Calculated properties

ZnSnAl4O8 (C2/m), +0.75% (001) biaxial strain
functional: PET-OMAD-S (machine-learned potential)
volume: 10.6 Å³ per atom

hcp Re (P63/mmc)
functional: CHGNet 0.3.0 (machine-learned potential)
volume: 15.1 Å³ per atom
experimental value: volume = 14.71 Å³/atom (diffraction)

LiBaGaP2 (I-4m2), uniaxially strained by -2% along [001]
functional: PBE+D3
volume: 20.8 Å³ per atom

CsCl-type TaRu
functional: GGA-PBE
volume: 16.0 Å³ per atom
experimental value: volume = 16.19 Å³/atom (diffraction)

hexagonal close-packed Zr, +3% (10-10) biaxial strain
functional: GGA-PBE
volume: 24.2 Å³ per atom
experimental value: unstrained Zr (P63/mmc): volume = 23.28 Å³/atom (diffraction)

KAgBrI (R3m), at a pressure of 1.5 GPa
functional: GGA-PBE
volume: 31.6 Å³ per atom

Ag2InGaTe4 (C2)
functional: SevenNet-l3i5 (machine-learned potential)
volume: 33.4 Å³ per atom

HfMo2VO8 (P-4m2)
functional: PET-OMat-S (machine-learned potential)
remark: doubtful: it relaxed to a cell whose proportions differ from the given one's by over 8%
volume: 13.1 Å³ per atom

HfVN2 (P4/mmm)
functional: GGA-PBE
volume: 10.6 Å³ per atom

Hf2NbC2N (P3m1)
functional: PET-MAD-S 1.6 (machine-learned potential)
volume: 11.9 Å³ per atom

PtNi3Si4 (R3), uniaxially strained by +2.4% along [0001]
functional: LDA
volume: 11.9 Å³ per atom

SiC (Pmm2)
functional: GGA-PBEsol
volume: 10.5 Å³ per atom
experimental value: SiC (27-layer polytype, R3m): volume = 10.34 Å³/atom (diffraction)

diamond-cubic Ge (Fd-3m)
functional: r²SCAN
volume: 22.8 Å³ per atom
experimental value: volume = 22.64 Å³/atom (298 K, diffraction)

Sc3In2GaN6 (C2/m)
functional: PET-OMAD-S (machine-learned potential)
volume: 11.4 Å³ per atom

CsPbCl2Br perovskite (P4/mmm), -1.2% (100) biaxial strain
functional: PET-OMAD-S+D3(BJ) (machine-learned potential)
volume: 35.0 Å³ per atom

Al2AsP (P-4m2), uniaxially strained by -0.5% along [110]
functional: GFN1-xTB (tight binding)
volume: 21.4 Å³ per atom